Simulation summary

At the DFT (LDA) level, an indium dopant on a zinc site (next to 4 S) in ordered ZnS0.5Se0.5 in P-4m2 (on 1 of 16 sublattice sites) shows a computed widest gap near the Fermi level of 1.148 eV and a computed gap between filled and empty levels of 0.000 eV.
At the DFT (PBEsol) level, GeSi3O8 in Cmmm shows a computed widest gap near the Fermi level of 3.411 eV and a computed gap between filled and empty levels of 3.411 eV.
At the r2SCAN+D3(BJ) level, GaGeTe in R-3m shows a computed widest gap near the Fermi level of 0.500 eV and a computed gap between filled and empty levels of 0.500 eV.
At the DFT (PBEsol) level, an isolated sheet of GeAsSe shows a computed widest gap near the Fermi level of 1.890 eV and a computed gap between filled and empty levels of 1.890 eV.
In the lab, undoped Si3N4 (amorphous) shows a band gap of 5.0 eV (298 K). At the DFT (LDA) level, the neutral hydrogen interstitial in willemite-II Si3N4 (28-atom supercell) shows a computed widest gap near the Fermi level of 3.836 eV and a computed gap between filled and empty levels of 0.000 eV.
Measurements on undoped YTaO4 (P2/c) find a band gap of 5.1 eV (powder, absorption edge and luminescence excitation). At the PBE0@PBE level, a neutral native yttrium interstitial in YTaO4 in P2_1 (24-atom supercell) shows a computed widest gap near the Fermi level of 3.028 eV, a computed gap between filled and empty levels of 1.640 eV, a net spin moment of the cell of 1 μB and a largest spin moment on one atom of 0.345 μB.
When WMoS2Se2 (alloy, P63/mmc) is measured, the optical gap is 1.74 eV (nanostructure, UV-Vis absorbance). At the HSE06@PBE level, a neutral vacant selenium site (next to 3 W) in WMoS2Se2 in P3m1 (24-atom supercell) shows a computed widest gap near the Fermi level of 0.939 eV and a computed gap between filled and empty levels of 0.939 eV.
According to hybrid DFT (HSE06), ScGaAl2N4 in Pm has a computed widest gap near the Fermi level of 4.519 eV and a computed gap between filled and empty levels of 4.519 eV.
According to HSE06@PBE, HfSnS2Se2 in C2 has a computed widest gap near the Fermi level of 2.005 eV and a computed gap between filled and empty levels of 2.005 eV.
According to HSE06@PBE, a neutral S-on-Se antisite (site 3 of 3) in W2SSe3 in P3m1 (24-atom cell) has a computed widest gap near the Fermi level of 1.304 eV and a computed gap between filled and empty levels of 1.304 eV.
At the PBE0 level, a neutral As vacancy (site 3 of 3) in In2Al3As5 in C2 (40-atom cell) (remark: doubtful) shows a computed widest gap near the Fermi level of 1.374 eV, a net spin moment of the cell of 1 μB and a largest spin moment on one atom of 0.065 μB.
Experiment gives undoped GaP (phase not stated) a band gap of 2.26 eV (near room temperature). According to DFT (r2SCAN), a mercury dopant on a gallium site in GaP in P3m1 (on 1 of 18 sublattice sites) has a computed widest gap near the Fermi level of 1.599 eV and a computed gap between filled and empty levels of 0.000 eV.
At the HSE06@PBE level, an aluminum dopant on a gallium site (3-fold site) in Ga2CS in Cm (+3.6% biaxial strain in the (10-10) plane (indexed on the ordered cell), 1 in 16) (remark: doubtful) shows a computed widest gap near the Fermi level of 1.762 eV.
At the PBE0@PBE level, an isolated sheet of ordered Al0.5Ga0.5Cl3 shows a computed widest gap near the Fermi level of 6.255 eV and a computed gap between filled and empty levels of 6.255 eV.
At the DFT (PBEsol) level, a neutral vacant titanium site in MnTiO3-I (40-atom supercell) shows a computed widest gap near the Fermi level of 0.237 eV and a computed gap between filled and empty levels of 0.000 eV.
At the DFT (PBE) level, a barium dopant on a cesium site in tetragonal CsHF2 in I4/mcm (on 1 of 8 sublattice sites) shows a computed widest gap near the Fermi level of 6.237 eV and a computed gap between filled and empty levels of 0.000 eV.
Experimentally, SiO2 (P42/mnm) has an optical gap of 8.75 eV (single crystal, 290 K, optical absorption threshold). At the hybrid DFT (HSE06) level, rutile-type SiO2 shows a computed widest gap near the Fermi level of 7.794 eV and a computed gap between filled and empty levels of 7.794 eV.
At the DFT (r2SCAN) level, TiSiO4 in C2 shows a computed widest gap near the Fermi level of 4.141 eV and a computed gap between filled and empty levels of 4.141 eV.
According to HSE06@PBE, a neutral Se interstitial in Mg3Cd3SeTe5 in P3m1 (36-atom cell) has a computed widest gap near the Fermi level of 1.900 eV and a computed gap between filled and empty levels of 1.900 eV.
At the hybrid DFT (HSE06) level, a neutral vacant lead site in PbSnO2 in I-4m2 (32-atom supercell) shows a computed widest gap near the Fermi level of 1.139 eV and a computed gap between filled and empty levels of 0.027 eV.
According to HSE06@PBE, Ge3SSeTe in P3m1 has a computed widest gap near the Fermi level of 0.471 eV and a computed gap between filled and empty levels of 0.471 eV.
According to DFT (PBEsol), the neutral hydrogen interstitial in ordered Ga0.5Al0.5N in Pmc2_1 (32-atom supercell) has a computed widest gap near the Fermi level of 1.119 eV and a computed gap between filled and empty levels of 0.683 eV.
According to HSE06@PBE, SnSi5C6 in P3m1 has a computed widest gap near the Fermi level of 1.793 eV and a computed gap between filled and empty levels of 1.793 eV.
Experimentally, undoped AlP (zincblende, F-43m) has a band gap of 2.45 eV (298 K, indirect). According to DFT (PBEsol), neutral phosphorus on the aluminum site in wurtzite AlP (36-atom supercell) has a computed widest gap near the Fermi level of 0.567 eV and a computed gap between filled and empty levels of 0.498 eV.
Experiment gives undoped TiO2 (rutile, P42/mnm) a band gap of 3.03 eV (bulk). According to GFN1-xTB (tight binding), the neutral hydrogen interstitial in rutile (TiO2) (24-atom supercell) has a computed widest gap near the Fermi level of 1.791 eV and a computed gap between filled and empty levels of 0.000 eV.
Experimentally, undoped CdSe0.2Te0.8 (alloy, F-43m) has a band gap of 1.43 eV (photoluminescence). At the DFT (PBEsol) level, an aluminum dopant on a cadmium site (site 3 of 5) in ordered CdSe0.2Te0.8 in Cm (on 1 of 15 sublattice sites) shows a computed widest gap near the Fermi level of 0.221 eV and a computed gap between filled and empty levels of 0.000 eV.
At the r2SCANh level, a neutral vacant tantalum site (site 3 of 3) in Ta3VO10 in Amm2 (28-atom supercell) (remark: doubtful) shows a computed widest gap near the Fermi level of 0.637 eV.
According to HSE06@PBE, In2Ga2P3As in Cmm2 has a computed widest gap near the Fermi level of 1.297 eV and a computed gap between filled and empty levels of 1.297 eV.
At the r2SCAN+rVV10 level, ordered PbS0.8Te0.2 in I4/m shows a computed widest gap near the Fermi level of 0.481 eV and a computed gap between filled and empty levels of 0.481 eV.
According to DFT (PBEsol), neutral sulfur on the selenium site in MgCdSSe in Pmm2 (32-atom supercell) has a computed widest gap near the Fermi level of 1.597 eV and a computed gap between filled and empty levels of 1.597 eV.
According to HSEsol, Bi substituting for Hf (5-fold site) in HfC in P63mc (1 in 16) has a computed widest gap near the Fermi level of 0.412 eV and a computed gap between filled and empty levels of 0.000 eV.
According to DFT (PBE), a germanium dopant on an aluminum site in a sheet of AlN (on 1 of 16 sublattice sites) (remark: doubtful: the k-mesh, or the interpolation on it, may be too coarse) has a computed widest gap near the Fermi level of 2.877 eV.